Calculated properties

r2SCAN run on tetragonal TaW4GeB2 in I4/mcm, (1 0 0) surface plane finished: surface formation energy = 2.91 J/m^2
r2SCAN+rVV10 run on Al7O2 in P-3m1 finished: ΔE_f = -1.15 eV/atom
r2SCAN run on Ga2TiIr3O12 in Cmmm finished: max. atomic moment = 0.61 Bohr magnetons, magnetisation μ_0M = 0.00 T, abs(P(E_F)) = 0.00 %
r2SCAN run on hexagonal ReOs3Ir3 in P63/m finished: ΔE_f = -0.10 eV/atom
r2SCAN+rVV10 run on monoclinic RaB2O4 in C2/m finished: mass per unit volume = 5.94 g/cm³, energy relative to competing phases = 7 meV/atom, cohesion energy = 6.57 eV/atom
r2SCAN run on trigonal ZrAl4C4 in P-3m1, (0001) surface plane finished: r2SCAN-calculated energy of nondissociative adsorption of CH4 = -0.06 eV
r2SCAN run on ZnPdO3 in R-3 finished: mass per unit volume = 6.89 g/cm³, energy relative to competing phases = 27 meV/atom, cohesion energy = 3.76 eV/atom
r2SCAN run on orthorhombic zinc oxide (ZnO) in Immm, (1 0 0) surface plane finished: electron work function = 4.73 eV; vs experiment: ZnO (P63mc): work function = 4.4 eV ((100) face, 100 K, photoemission)